At the PET-OMat-S (machine-learned potential) level, VTiGe2 (space group #25) shows a volume of 15 Å3/atom.
According to MACE-MPA-0 (machine-learned potential), ordered In0.75Al0.25Sb0.25P0.75 (space group #25) has a volume of 27 Å3/atom.
At the PET-OMAD-S (machine-learned potential) level, CSi3 (space group #156) shows a volume of 14 Å3/atom.
According to DFT (PBEsol), cadmium(II) oxide (space group #225) has a volume of 13 Å3/atom. When it is measured, the volume is 12.94 Å³/atom (diffraction).
According to PET-MAD-S 1.6+D3(BJ) (machine-learned potential), SnSSe (space group #186) has a volume of 24 Å3/atom.
At the DFT (PBEsol) level, magnesium dicarbide (space group #139) shows a volume of 12 Å3/atom.
At the DFT (PBEsol) level, ZrMoTe8 (space group P422) shows a volume of 29 Å3/atom.
According to MACE-MPA-0 (machine-learned potential), AlSc3O6 (space group #146) has a volume of 11 Å3/atom.